Computed values

crystal & symmetry & system & method & remark & volume [A^3/atom] & lab value \\
\hline
TiPd$_3$Au$_2$ & Cmmm & - & r²SCAN+rVV10 & - & 15 & - \\
Ta$_3$Ti$_3$WIr$_5$ & Cmm2 & - & GGA-PBEsol & - & 15 & - \\
BiAs$_3$Se$_6$ & P2$_1$/m & -0.75% isotropic strain within the (001) plane & r2SCAN meta-GGA & - & 27 & - \\
Sr2ScRuO6 & Fm-3m & - & r2SCAN meta-GGA & not the ground state & 13 & - \\
C$_4$H$_6$N$_2$S$_2$Pb & Pmmn & - & r²SCAN+D3(BJ) & - & 14 & - \\
YRu3Si2 & P6/mmm & +2% biaxial strain in the (10-10) plane & PET-MAD-S 1.6 (machine-learned potential) & - & 16 & - \\
α-Bi2SeO5 & Aem2 & +3% biaxial strain in the (010) plane & rVV10 & - & 17 & unstrained Bi2SeO5 (Aem2): volume = 15.91 Å³/atom (293 K, diffraction) \\
Ta$_2$W$_2$Co & I4/mmm & - & r2SCAN meta-GGA & not the ground state & 16 & - \\
Ba2Zn2GeSn & P-6m2 & +1.5% uniaxial strain along [0001] & r2SCAN meta-GGA & - & 30 & - \\
MnIrO$_4$ & P2/m & +1% isotropic strain within the (100) plane & r²SCAN+rVV10 & doubtful & 11 & - \\
W$_2$SeTe$_3$ & Pm & - & r²SCAN+D3(BJ) & - & 25 & - \\
NiIrGe$_2$ & P2$_1$/c & -1.5% isotropic strain within the (001) plane & PET-OMat-S (machine-learned potential) & - & 15 & - \\